| compound | space group | system | method | remark | result | experiment |
|---|---|---|---|---|---|---|
| Ga2Al2Se3S | P3m1, no. 156 | - | HSE06@PBE | - | calculated minimum vertical band gap 2.264 eV | - |
| Ba3CaLa2N4 | Pm, no. 6 | - | BEEF-vdW | - | N(E) within ~0.2 eV of E_F 0.346 states/eV per atom | - |
| CrZr2NbN4 | I-4m2, no. 119 | spins antiparallel between neighbouring (110) planes | r²SCAN | doubtful: it includes the strain energy of another functional's geometry | E − E(FM start) 216.9 meV per Cr atom | - |
| B2 MnPd | Pm-3m | - | GGA-PBEsol | not the ground state | a-axis length 3.069 angstrom; density 9.268 g/cm³; mean NN distance 2.658 angstrom; d_min(Mn–first shell) 2.658 angstrom; longest Mn bond length in the first coordination shell 2.658 angstrom | a = 3.15 Å (diffraction) |
| Zn2Ga3AlO8 | R-3m, no. 166 | - | mBJ | doubtful | hole effective mass (harmonic mean over directions) 2.337 m_0 | - |
| CaAg2Se2 | P-3m1, no. 164 | - | GGA-PBEsol | - | ΔE_f -0.83 eV per atom | - |
| Co2BiSbO6 | R-3, no. 148 | without spin polarization | MS0 | doubtful: it includes the strain energy of another functional's geometry | energy relative to the ferromagnetically initialized state -7.15 meV per Co atom | - |
| gamma-Cu3Sn | Fm-3m | at 4 GPa | GGA-PBEsol | - | volume per atom 13.5 Å3/atom | Cu3Sn (Cmcm) at ambient pressure: volume 14.29 Å³/atom (293 K, diffraction) |
| Sr3HfFe2O9 | P4/mmm | - | SevenNet-l3i5 (machine-learned potential) | - | volume per atom 12.9 Å3/atom | - |
| SrInAs | P-6m2, no. 187 | - | revTPSS | - | volume per atom 28.3 Å3/atom | - |
| In6AlAs6P | R3m, no. 160 | - | r²SCAN | - | volume per atom 27.2 Å3/atom | - |
| BaZrPd2Sb2 | P-3m1 | +3% biaxial strain in the (0001) plane | MS-PBEl | - | N(E) within ~0.2 eV of E_F 0.603 states/eV per atom; total energy per atom referenced to zero strain 23.04 meV atom⁻¹; average in-plane stress (σ_xx + σ_yy)/2 (tensile > 0) 4.496 GPa | - |
| LuCu4Al8 | I4/mmm, no. 139 | - | HSE06 | - | calculated E_gap 0.00 eV | - |
| SrPtAl2 | P21/m, no. 11 | - | r²SCAN | - | volume per atom 22.3 Å3/atom | - |
| AgHg2GaTe4 | I-42m, no. 121 | ε_biax = -2.25% in the (001) plane | r²SCAN | - | out-of-plane strain normal to (001) 2.986 % | - |
| TiPt3S3Te4Se | Cm | +2.4% biaxial strain in the (100) plane, other dimensions held | rev-vdW-DF2 | - | N(E) within ~0.4 eV of E_F 0.338 states/eV per atom; total energy per atom referenced to zero strain 12.36 meV atom⁻¹; average in-plane stress (σ_xx + σ_yy)/2 (tensile > 0) 3.510 GPa | - |